DFT results

1. Ti8CO4 (P-4m2): r²SCAN+rVV10 highest Drude plasma frequency along any direction 2.28 eV, ħω_p,max − ħω_p,min 0.06 eV
2. CsCaTaO4 (I-4): r2SCAN ε_s 5.4
3. NiSiSe (Pca2_1): HSE06 calculated band gap E_g 0.36 eV
4. MgMo3S4 (P1): HSE06 calculated minimum direct band gap 2.08 eV
5. Sr2Rh3Ir2B4 (Fmmm): r2SCAN logarithmic average phonon frequency ω_log in r2SCAN 25.4 meV, intrinsic London penetration depth calculated with r²SCAN 81 nm, intrinsic coherence length ξ_0 from r²SCAN 25 nm, relative spread of the superconducting gap Δ_k across the Fermi surface in r2SCAN 91 %, λ⟨ω²⟩ (r2SCAN) 1083 meV²
6. LaThC2 (R-3m): r2SCAN magnetic moment per atom 0.00 μB per atom
7. HgZn2F6 (P-31m): r²SCAN with spin-orbit coupling r2SCAN spin splitting at the valence band maximum 0.000 meV, r2SCAN Rashba coefficient α_R at the valence band maximum 0.00 eV Å, spin splitting at the bottom of the conduction band with the r2SCAN meta-GGA 0.000 meV, CBM Rashba splitting parameter calculated with r²SCAN 0.00 eV Å, valley splitting Δ_v of the valence band edge at the r²SCAN level 0.000 meV
8. Au3Cd (P6_3/mmc): r2SCAN atomic volume 18.0 Å3/atom; vs measured: Au3Cd (P4/mmm): volume 17.46 Å³/atom (diffraction)
9. K2MoO3Se (C2/m): r²SCAN, of the electrons alone, at long wavelengths birefringence magnitude 0.194, refraction index 1.777
10. Na3TlF6 (R3), gap: own, wavelength: 589, thickness: 500: r²SCAN with independent particles and r²SCAN's gap high-frequency dielectric constant ε_∞ in the independent-particle approximation 2.22
11. Ca2MgTeO6 (R-3): r2SCAN magnetic moment per atom 0.00 μB per atom
12. CsHfIO6 (Imma): r²SCAN+rVV10 enthalpy of formation -1.85 eV per atom
13. lithium tetrafluoroborate (Pnma): r2SCAN enthalpy of formation -3.18 eV per atom; vs measured: LiBF4 (P3121): formation enthalpy -1843 kJ/mol, or -3.184 eV/atom (298.15 K, National Bureau of Standards critical evaluation of thermochemical measurements)
14. KVMoO6 (Cc), gap: HSE06, wavelength: 589, thickness: 500: r²SCAN with independent particles and HSE06's gap, where absorption reaches 1 per μm (remark: by direct transitions alone, 0.05 eV above the indirect gap) photon energy at which the absorption coefficient reaches 1 μm⁻¹ 3.84 eV
15. RbKCoH5 (Imma): HSE06 calculated band gap E_g 3.16 eV
16. Ag2TiO3 (C2/m): r²SCAN with independent particles and HSE06's gap, where absorption reaches 1 per μm (remark: by direct transitions alone, 0.20 eV above the indirect gap) photon energy at which the absorption coefficient reaches 1 μm⁻¹ 2.60 eV